PBE+U gives CaCuNiF6 (P-31c) a magnetic moment of 0.3 μB/atom. LDA gives HgCr2S4 (Fd-3m) a magnetic moment of 0.8 μB/atom. When it is measured, the saturation moment per atom is 0.8571 μB (2 K, SQUID magnetometry). r2SCAN gives FeMn₂CSn (P4/mmm) (+3% uniaxial strain along [100]) a magnetic moment of 1.5 μB/atom. PW91 gives cobalt (Fd-3m) a magnetic moment of 1.7 μB/atom. Experimentally, Co (phase not stated) has a saturation moment per atom of 1.72 μB (at absolute zero). PBE predicts that TiVO₄ (Pmn2₁) (+0.5% biaxial strain in the (001) plane) has a magnetic moment of 0.2 μB/atom. PBEsol predicts that Fe2RhPd3Ni2 (Pmmm) has a magnetic moment of 1.2 μB/atom. PBE gives ferrous oxide (C2/m) a magnetic moment of 1.7 μB/atom. r2SCAN gives La₂Mn₃Ir₃Ge₄ (P2/m) (+1.5% biaxial strain in the (001) plane, other dimensions held) a magnetic moment of 0.8 μB/atom. PBE predicts that CrMnO₄ (Cmmm) has a magnetic moment of 0.2 μB/atom. When Mn0.5Cr0.5O2 (alloy, orthorhombically distorted rutile, CaCl2 type, Pnnm) is measured, the saturation moment per atom is 0.107 μB. LDA predicts that L21 CrCo₂Al has a magnetic moment of 0.8 μB/atom. As measured, CrCo2Al (Fm-3m) has a saturation moment per atom of 0.388 μB. PBE+U gives TlVOF₄ (P2₁/c) a magnetic moment of 0.0 μB/atom. r2SCAN predicts that SrV3O7 (Pmmn) has a magnetic moment of 0.3 μB/atom. PBE predicts that FePdB₂ (Amm2) (+1.2% biaxial strain in the (001) plane) has a magnetic moment of 0.4 μB/atom. PBEsol gives Ba₂Mn₂Sb₂O (P6₃/mmc) (+2% biaxial strain in the (0001) plane, other dimensions held) a magnetic moment of 1.4 μB/atom. r2SCAN predicts that Sr₂IrO₂S₂ (I4/mmm) has a magnetic moment of 0.1 μB/atom. PBE predicts that MnPtTe₂ (Imm2) (+3.6% biaxial strain in the (001) plane) has a magnetic moment of 0.9 μB/atom. r2SCAN+rVV10 gives Ba₂TiRuO₆ (P4/mmm) (on the lattice of Sr2TiRuO6) (remark: doubtful) a magnetic moment of 0.2 μB/atom. HSE03 gives vanadium dioxide (I4/m) (at 15 GPa) a magnetic moment of 0.3 μB/atom. PBEsol predicts that copper(II) selenate (Cmcm) has a magnetic moment of 0.2 μB/atom. PBE predicts that Ta₅V₅N₁₂ (P321) has a magnetic moment of 0.1 μB/atom. PBE+U predicts that CsMn₃As₅O₁₉ (Cm) has a magnetic moment of 0.3 μB/atom. r2SCAN predicts that Cu₄MnFe₃O₈ (R-3m) has a magnetic moment of 0.1 μB/atom. PBEsol gives MnFe3 (P2/m) (+1.12% shear strain between [001] and [010]) a magnetic moment of 1.7 μB/atom. LDA gives Ba2MnMoSe6 (I4/m) (remark: not the ground state; doubtful) a magnetic moment of 0.3 μB/atom.